Formula & Symmetry & Method & Remark & Result & experiment \\
\hline
Li₃Ag & Fm3̄m, #225 & r²SCAN & doubtful & cell parameter a 6.409 Å & a = 6.515 Å (X-ray powder diffraction) \\
CuSe₂ & Pnnm, #58 & r²SCAN+rVV10 & - & N(E) within ~0.2 eV of EF 0.462 states/eV per atom & - \\